Calculations on Co$_3$V$_2$O$_8$ [No. 2] with DFT (PBEsol) yield a K$_0$ of 82 GPa. In the lab, Co3V2O8 (Cmce) shows a bulk modulus of 127 GPa (powder, high-pressure XRD to 9.3 GPa).